DFT results

crystal; space group; case; theory; remark; net spin moment [μB/atom]; lab value
LaCr2SiGeC; P4mm; -; r²SCAN+SOC; -; 0.59; -
Mn2CoIn; F-43m; under biaxial strain of +3.6% in the (001) plane; rSCAN; doubtful; 0.44; unstrained Mn2CoIn (F-43m): saturation moment per atom = 0.475 μB (polycrystal, 5 K, SQUID)
BaCrS2; P4/nmm; spin spiral with a rotation angle of 90°; PBEsol; -; 0.00; -
Ti2Mo5Co; Pmmm; -; PBEsol; -; 0.10; -
MgCo2Pd9; I4/mmm; -; r2SCAN; -; 0.52; -
MnFe8Ru3Pd4; P4mm; -; PBEsol+SOC; doubtful; 0.90; -
Mn3FeB3C; Pm; under biaxial strain of +1.6% in the (001) plane; HISS; -; 1.39; -
NiWO4 (nickel tungsten oxide); P2/c; +4.5% uniaxial deformation along [010], cell otherwise fixed; r2SCAN; -; 0.33; -
Mn2NiSn; P4/mmm; -; LDA+SOC; -; 1.51; Mn2NiSn (alloy, Fm-3m): saturation moment per atom = 0.7 μB (3 K, SQUID M(H) extrapolated from 7 T to zero field)
RuAlCo; Pmm2; -; LDA (VWN); not the ground state; 0.20; -
Mn4Pd5; I4/mmm; -; PBEsol; not the ground state; 1.92; -
Sc5Co4Sn; P4/mmm; -; LDA (VWN); -; 0.00; -
CoCu11; C2/m; +1.5% biaxial strain in the (010) plane; HSE06; -; 0.16; -
MgFe3O4; Pm-3m; up-up-down magnetic order; WC; -; 0.50; -
Co7Al; Fm-3m; biaxially strained by +2.25% in the (001) plane, cell otherwise fixed; r2SCAN; -; 1.45; -
Rb2LiCrI6; P-3m1; under biaxial strain of -1.5% in the (0001) plane; MS0; -; 0.30; -